PBEsol run on fcc iron (Fm-3m) (remark: not the ground state) finished: magnetic moment = 0.00 μB/atom; vs experiment: Fe (fcc, Fm-3m): saturation moment per atom 2.5 μB (film, metastable fcc, epitaxial, high-spin, lattice constant 3.65 A)
PBE run on selenium (P3121) (remark: doubtful: it relaxed to a cell whose proportions differ from the given one's by over 8%; without LO-TO splitting) finished: top zone-centre optical mode = 230 cm^-1; vs experiment: highest zone-centre phonon 233 cm⁻¹ (trigonal, vibrational spectroscopy)
PET-OMat-S (machine-learned potential) run on Sn6Co6Mg (P6/mmm) (remark: without LO-TO splitting) finished: top zone-centre optical mode = 269 cm^-1
SevenNet-l3i5 (machine-learned potential) run on HAlO2 (Pa-3) finished: average volume per atom = 6.9 Å3/atom; vs experiment: HAlO2 (Pnma): volume 7.38 Å³/atom (diffraction)